Computed values

Formula, Space group, Case, Method, Remark, Result, measured
iron(III) niobate, Cmmm, -, DFT-PBE, -, calculated max. energy gap near EF 0.387 eV; calculated ε(lowest unoccupied) − ε(highest occupied) 0.387 eV, "FeNbO4 (phase not stated): optical gap 2.05 eV (indirect, photoelectrolysis quantum efficiency)"
Sc₃AlN₄, R3̄m, "neutral Vac_Al, supercell of 32 atoms", PBE0, "doubtful: the moment doesn't fit the electron count, so bands are partly filled on this k-mesh", calculated max. energy gap near EF 1.032 eV; calculated ε(lowest unoccupied) − ε(highest occupied) 0.000 eV; total spin magnetic moment of the cell 1.75 μB; largest atomic spin magnetic moment 0.283 μB, -
beta-AgI, P63mc, "Te substituting for I, 1 in 18", DFT (LDA), -, calculated max. energy gap near EF 1.010 eV; calculated ε(lowest unoccupied) − ε(highest occupied) 0.000 eV, "undoped AgI (wurtzite, P63mc): band gap 2.8 eV (300 K)"
Lu₂CdS₄ thiospinel, -, "neutral Vac_Lu, supercell of 28 atoms", PBE+D3(BJ), "doubtful: the moment doesn't fit the electron count, so bands are partly filled on this k-mesh", calculated max. energy gap near EF 0.997 eV; calculated ε(lowest unoccupied) − ε(highest occupied) 0.000 eV, "undoped Lu2CdS4 (Fd-3m): band gap 2.5 eV (powder, 300 K, optical)"
silicon carbide, P3m1, -, DFT-HSE06, -, calculated max. energy gap near EF 2.667 eV; calculated ε(lowest unoccupied) − ε(highest occupied) 2.667 eV, "SiC (4H, P63mc): band gap 3.3 eV (approximate)"
HfSnS₃Se, P3m1, -, r2SCAN+rVV10, -, calculated max. energy gap near EF 0.751 eV; calculated ε(lowest unoccupied) − ε(highest occupied) 0.751 eV, -
InAlP₂, P4̄m2, "Ga_Al, 1/8 substitution", DFT-PBE, -, calculated max. energy gap near EF 1.470 eV; calculated ε(lowest unoccupied) − ε(highest occupied) 1.470 eV, "Al0.5In0.5P (alloy, F-43m): smallest direct gap 2.69 eV (film, 5 K)"
titanium dioxide, Fd3̄m, -, DFT (LDA), -, calculated max. energy gap near EF 3.175 eV; calculated ε(lowest unoccupied) − ε(highest occupied) 3.175 eV, TiO2 (phase not stated): band gap 2.9 eV
InGaAl₂O₆, R3, -, DFT (LDA), -, calculated max. energy gap near EF 3.137 eV; calculated ε(lowest unoccupied) − ε(highest occupied) 3.137 eV, -
cubic scandium nitride, -, "neutral Vac_Sc, supercell of 32 atoms", HSEsol, "doubtful: the moment doesn't fit the electron count, so bands are partly filled on this k-mesh", calculated max. energy gap near EF 1.105 eV; calculated ε(lowest unoccupied) − ε(highest occupied) 0.000 eV; total spin magnetic moment of the cell 0.750 μB; largest atomic spin magnetic moment 0.073 μB, undoped ScN (Fm-3m): band gap 0.9 eV
Zn₂SeTe, R3m, "As_Se, 1/7 substitution", SCAN, -, calculated max. energy gap near EF 1.098 eV; calculated ε(lowest unoccupied) − ε(highest occupied) 0.000 eV, "undoped ZnSe0.5Te0.5 (alloy, F-43m): band gap 2.12 eV"
InAl₃O₆, R3, "N_O (4-fold site), 16.7% N substitution", HSE06@PBE, -, calculated max. energy gap near EF 2.275 eV; calculated ε(lowest unoccupied) − ε(highest occupied) 1.698 eV; total spin magnetic moment of the cell 1 μB; largest atomic spin magnetic moment 0.268 μB, -
GaAl5N6, R3, -, DFT-r2SCAN, -, calculated max. energy gap near EF 4.194 eV; calculated ε(lowest unoccupied) − ε(highest occupied) 4.194 eV, -
Na2TaNbO6, R3, "neutral Na vacancy (site 2 of 2), 40-atom cell", DFT-HSE06, -, calculated max. energy gap near EF 3.696 eV; calculated ε(lowest unoccupied) − ε(highest occupied) 0.000 eV; total spin magnetic moment of the cell 1 μB; largest atomic spin magnetic moment 0.069 μB, -
zinc-blende ZnTe, -, "Se_Te, 1/16 substitution", DFT (LDA), -, calculated max. energy gap near EF 1.229 eV; calculated ε(lowest unoccupied) − ε(highest occupied) 1.229 eV, "undoped ZnTe (cubic, F-43m): band gap 2.28 eV (300 K, direct)"
Mg₂TeS, P4̄m2, "neutral Vac_Te, supercell of 32 atoms", DFT-PBE, -, calculated max. energy gap near EF 1.242 eV; calculated ε(lowest unoccupied) − ε(highest occupied) 1.242 eV, -
GeSi₂, P3̄m1, "C_Ge, 1/8 substitution", HSEsol, -, calculated max. energy gap near EF 0.767 eV; calculated ε(lowest unoccupied) − ε(highest occupied) 0.767 eV, -
LiAuS, Fddd, "neutral Vac_Au, supercell of 24 atoms", DFT-PBE, -, calculated max. energy gap near EF 1.910 eV; calculated ε(lowest unoccupied) − ε(highest occupied) 0.000 eV, -
Y3TaO7, Cmcm, "Zr substituting for Y (8-fold site), 16.7% Zr", HSE06@PBE, -, calculated max. energy gap near EF 3.550 eV; calculated ε(lowest unoccupied) − ε(highest occupied) 1.110 eV; total spin magnetic moment of the cell 0.999 μB; largest atomic spin magnetic moment 0.492 μB, -
Ge₄Si, P1̄, "neutral Si_Ge (site 4 of 4), supercell of 30 atoms", DFT-PBE, -, calculated max. energy gap near EF 0.311 eV; calculated ε(lowest unoccupied) − ε(highest occupied) 0.311 eV, "undoped Ge0.8Si0.2 (alloy, Fd-3m): band gap 0.86 eV (single crystal)"
Pb₂SSe, R3̄m, "neutral Se_S, supercell of 28 atoms", DFT (LDA), -, calculated max. energy gap near EF 0.219 eV; calculated ε(lowest unoccupied) − ε(highest occupied) 0.219 eV, "undoped PbS0.5Se0.5 (alloy, Fm-3m): band gap 0.33 eV (300 K)"
rhodium trifluoride, R3̄c, "O_F, 16.7% O substitution", HSE06@PBE, -, calculated max. energy gap near EF 1.678 eV; calculated ε(lowest unoccupied) − ε(highest occupied) 1.678 eV; total spin magnetic moment of the cell 1 μB; largest atomic spin magnetic moment 0.267 μB, -
strontium titanate, P4mm, "Sc_Ti, 25% Sc substitution", PBE0, -, calculated max. energy gap near EF 3.814 eV; calculated ε(lowest unoccupied) − ε(highest occupied) 0.000 eV, "undoped SrTiO3 (perovskite): band gap 3.2 eV (indirect, approximate)"
WS2, P63/mmc, -, DFT-HSE06, -, calculated max. energy gap near EF 1.429 eV; calculated ε(lowest unoccupied) − ε(highest occupied) 1.429 eV, "band gap 1.35 eV (indirect, bulk)"